Benchmark for GdCu2Ge2 (I4/mmm)

### Lattice constant c
| source | value | notes |
|---|---|---|
| PBEsol | 10.15 Å | calculated |
| measured | 10.248 Å | CeAl2Ga2 type |

### Lattice constant a
| source | value | notes |
|---|---|---|
| PBEsol | 4.03 Å | calculated |
| measured | 4.057 Å | CeAl2Ga2 type |
| measured | 4.059 Å | single crystal, single-crystal X-ray diffraction |

### Plasma energy
| source | value | notes |
|---|---|---|
| r2SCAN | 4.51 eV | calculated |
| measured | 3.36 eV | in the basal plane, 13 K, Drude-Lorentz fit of reflectivity |
| measured | 3.34 eV | in the basal plane, 295 K, Drude-Lorentz fit of reflectivity |